DFT results

Task: estimate the HSE06 hybrid DFT result for SnGeSe3 (P2_1/c, #14).
Answer: calculated smallest direct band-gap energy Eg,dir 1.72 eV, calculated Eg^SOC 1.45 eV and calculated minimum direct band gap with spin-orbit coupling 1.71 eV

Q: What does HSE06 hybrid DFT give for C12H26Cl4N2O2Pt (P-1, #2)?
A: The calculated smallest direct band-gap energy Eg,dir is 3.59 eV, the calculated Eg^SOC is 3.55 eV and the calculated minimum direct band gap with spin-orbit coupling is 3.55 eV.

Task: estimate the r2SCAN+rVV10 result for NaGe3As3 (Pmc21).
Answer: calculated smallest direct band-gap energy Eg,dir 1.40 eV

Task: estimate the HSE06 hybrid DFT result for Pd3(AsO4)2 (P-1, #2).
Answer: calculated smallest direct band-gap energy Eg,dir 2.56 eV and calculated Eg^SOC 2.54 eV

Q: What does r2SCAN meta-GGA give for CsSrPdF6 (Imma, #74)?
A: The calculated smallest direct band-gap energy Eg,dir is 1.51 eV.

Task: estimate the HSE06 hybrid DFT result for BaCe(PO4)2 (barium cerium(IV) phosphate) (C2, #5).
Answer: calculated smallest direct band-gap energy Eg,dir 3.06 eV, calculated Eg^SOC 2.90 eV and calculated minimum direct band gap with spin-orbit coupling 2.94 eV

As measured, Rb2ZrBr2Cl4 (alloy, Fm-3m) has an optical gap of 3.78 eV (optical band gap).
Task: estimate the HSE06 hybrid DFT result for Rb2ZrBr2Cl4 (I4/mmm, #139).
Answer: calculated smallest direct band-gap energy Eg,dir 4.25 eV, calculated Eg^SOC 4.12 eV and calculated minimum direct band gap with spin-orbit coupling 4.12 eV

Q: What does HSE06 hybrid DFT give for Rb2GaF5 (P4/mmm, #123)?
A: The calculated smallest direct band-gap energy Eg,dir is 7.98 eV and the calculated Eg^SOC is 7.95 eV.

Q: What does r2SCAN meta-GGA give for CeCr4S8 (R-3m, #166)?
A: The calculated smallest direct band-gap energy Eg,dir is 0.18 eV.

Task: estimate the HSE06 hybrid DFT result for NaClF4 (I-4m2, #119).
Answer: calculated smallest direct band-gap energy Eg,dir 5.64 eV and calculated Eg^SOC 5.59 eV

Task: estimate the HSE06 hybrid DFT result for BaZnOTe (Cmcm, #63).
Answer: calculated smallest direct band-gap energy Eg,dir 2.55 eV, calculated Eg^SOC 2.21 eV and calculated minimum direct band gap with spin-orbit coupling 2.37 eV

Task: estimate the r2SCAN+rVV10 result for C16H16N2O2S (P-1, #2).
Answer: calculated smallest direct band-gap energy Eg,dir 2.51 eV

Task: estimate the r2SCAN+rVV10 result for RbInI4 (R3c, #161).
Answer: calculated smallest direct band-gap energy Eg,dir 2.90 eV and calculated Eg^SOC 2.64 eV

Q: What does HSE06 hybrid DFT give for AgUF6 (R-3, #148)?
A: The calculated smallest direct band-gap energy Eg,dir is 3.80 eV.

Q: What does r2SCAN meta-GGA give for Ca3CePu2N6 (C2/m, #12)?
A: The calculated smallest direct band-gap energy Eg,dir is 0.48 eV and the calculated Eg^SOC is 0.38 eV.

Task: estimate the HSE06 hybrid DFT result for C10H12Br4O (P2_1, #4).
Answer: calculated smallest direct band-gap energy Eg,dir 4.60 eV and calculated Eg^SOC 4.44 eV

Task: estimate the HSE06 hybrid DFT result for Pu2OCl3 (C2/m, #12).
Answer: calculated smallest direct band-gap energy Eg,dir 0.13 eV

Task: estimate the HSE06 hybrid DFT result for Cs3PuO4(OH)2·H2O (P2_1/c, #14).
Answer: calculated smallest direct band-gap energy Eg,dir 3.86 eV

Q: What does r2SCAN+U give for Cs2U3WO12 (C2/m, #12)?
A: The calculated smallest direct band-gap energy Eg,dir is 1.51 eV and the calculated Eg^SOC is 1.20 eV.

Q: What does HSE06 hybrid DFT give for PuH2I3 (P-1, #2)?
A: The calculated smallest direct band-gap energy Eg,dir is 2.60 eV.

Task: estimate the HSE06 hybrid DFT result for ZnFeIrO6 (P-31c, #163).
Answer: calculated smallest direct band-gap energy Eg,dir 1.42 eV

Q: What does HSE06 hybrid DFT give for Tl2YNpSe4 (P2/m, #10)?
A: The calculated smallest direct band-gap energy Eg,dir is 1.84 eV.

Q: What does HSE06 hybrid DFT give for CsGdMnSe3 (Cmcm, #63)?
A: The calculated smallest direct band-gap energy Eg,dir is 2.99 eV.

Q: What does HSE06 hybrid DFT give for Ba2CuO2I (P2_1/m, #11)?
A: The calculated smallest direct band-gap energy Eg,dir is 3.89 eV, the calculated Eg^SOC is 3.88 eV and the calculated minimum direct band gap with spin-orbit coupling is 3.88 eV.

Q: What does HSE06 hybrid DFT give for Rb(H2S)(SH) (P-1)?
A: The calculated smallest direct band-gap energy Eg,dir is 4.77 eV and the calculated Eg^SOC is 4.73 eV.

Q: What does GW (G0W0 from r2SCAN) give for BaMgAsF (P4/nmm, #129)?
A: The calculated smallest direct band-gap energy Eg,dir is 2.87 eV, the quasiparticle weight at the valence band maximum is 0.78, the quasiparticle weight at the conduction band minimum is 0.80, the calculated Eg^SOC is 2.78 eV and the calculated minimum direct band gap with spin-orbit coupling is 2.78 eV.

Q: What does HSE06 hybrid DFT give for Pr2NpO6 (Pnnm, #58) (remark: 4f levels left out)?
A: The calculated smallest direct band-gap energy Eg,dir is 4.13 eV.

Q: What does HSE06 hybrid DFT give for InSnCl3 (R-3, #148)?
A: The calculated smallest direct band-gap energy Eg,dir is 3.39 eV, the calculated Eg^SOC is 3.33 eV and the calculated minimum direct band gap with spin-orbit coupling is 3.36 eV.

Task: estimate the HSE06 hybrid DFT result for CsBaCrF6 (Imma, #74).
Answer: calculated smallest direct band-gap energy Eg,dir 4.69 eV

Q: What does HSE06 hybrid DFT give for Bi2MgIrO6 (P2_1/c, #14)?
A: The calculated smallest direct band-gap energy Eg,dir is 1.08 eV.

Q: What does HSE06 hybrid DFT give for RaCo2(PO4)2 (R-3, #148)?
A: The calculated smallest direct band-gap energy Eg,dir is 4.30 eV and the calculated Eg^SOC is 3.96 eV.

Task: estimate the HSE06 hybrid DFT result for C12H14N2O (P-1, #2).
Answer: calculated smallest direct band-gap energy Eg,dir 2.23 eV and calculated Eg^SOC 2.20 eV